Sc2TaAsO8 in Cmmm by HSE => lowest optical phonon at the zone centre (negative if imaginary) -55.89 cm⁻¹
trigonal Al3N4Sc in #156, +0.5% isotropic strain within the (0001) plane by r²SCAN => lattice constant a 3.211 Å, lattice constant c 10.24 Å, density 3.302 g/cm³, mean distance to the nearest neighbour 1.913 Å, shortest distance from N to its first shell of neighbours 1.883 Å, longest distance from N to its first shell of neighbours 2.165 Å
cubic perovskite CsF3Hg, -2.4% isotropic strain within the (111) plane by PET-OMat-S (machine-learned potential) => energy relative to the unstrained cell 4.308 meV/atom, mean in-plane stress, positive in tension -1.403 GPa
Ti4TaC4 in I4/m by LDA => energy of formation -0.90 eV per atom
tetragonal BeCN2 in #119, uniaxially strained by -2% along [001] by LDA => calculated band gap 3.52 eV
tetragonal AgCuSc2 in #123 by GGA-PBEsol => volume 18.1 Å³ per atom
orthorhombic BrH2I3Tl2 in #42, -0.5% isotropic strain within the (001) plane by HSE => lowest optical phonon at the zone centre (negative if imaginary) 14.83 cm⁻¹
orthorhombic IrTi5 in #65 by GGA-PBEsol => lowest optical phonon at the zone centre (negative if imaginary) -48.68 cm⁻¹
tetragonal CaGe2O2Sr5 in #139 by GGA-PBEsol (remark: doubtful: the cell and its end members may not have kept one structure) => energy of mixing from Ca3GeO and Sr3GeO in the Pm-3m structure 10.26 meV/atom
orthorhombic AgGe2LaMg in #22 by r²SCAN => density of states within about 0.4 eV of the Fermi level 0.416 states/eV per atom, highest zone-centre vibration of the computed cell 268.1 cm⁻¹
cubic PtSn8Zn3 in #221 by r²SCAN => volume 24.3 Å³ per atom
orthorhombic CdPb3Te4 in #47 by SevenNet-l3i5 (machine-learned potential) => volume 33.7 Å³ per atom
monoclinic HfO2 in #12 by DD-r2SCANH => calculated band gap 7.50 eV [observed: HfO2 (monoclinic, P21/c): band gap = 5.31 eV (powder, 300 K, diffuse reflectance)]
Sr2CdSb2 in Cmc21 by r²SCAN => volume 34.1 Å³ per atom
monoclinic InIrO4 in #14 by GGA-PBEsol => energy of formation -1.12 eV per atom
HfNb2N in P4/nmm by WC (remark: doubtful: it includes the strain energy of another functional's geometry) => energy of formation -1.02 eV per atom
orthorhombic Pd4TaTiZn2 in #65 by GGA-PBEsol (remark: doubtful: it relaxed to a cell whose proportions differ from the given one's by over 8%) => volume 14.5 Å³ per atom
triclinic AgLu3O6 in #2 by r²SCAN => energy of formation -2.94 eV per atom
LuCuO2 in P63/mmc by r²SCAN => energy of formation -2.58 eV per atom
cubic Ge5Pt4Si3 in #215 by r²SCAN => density 9.801 g/cm³, mean distance to the nearest neighbour 2.547 Å, lattice constant a 5.925 Å, mean distance from Si to its 4 nearest neighbours 2.547 Å, mean distance from Ge to its 4 nearest neighbours 2.577 Å
hexagonal STi in #187, under +1.5% shear between [1-100] and [0001] by LDA => lowest optical phonon at the zone centre (negative if imaginary) 349.5 cm⁻¹
rock salt CV by rVV10 => volume 9.1 Å³ per atom [observed: volume = 9.14 Å³/atom (diffraction)]
tetragonal CaCl8Sr3 in #139 by r²SCAN (remark: without LO-TO splitting) => top optical phonon 217 cm⁻¹
tetragonal HfPd2Si2 in #139 by GGA-PBEsol (remark: without LO-TO splitting) => top optical phonon 551 cm⁻¹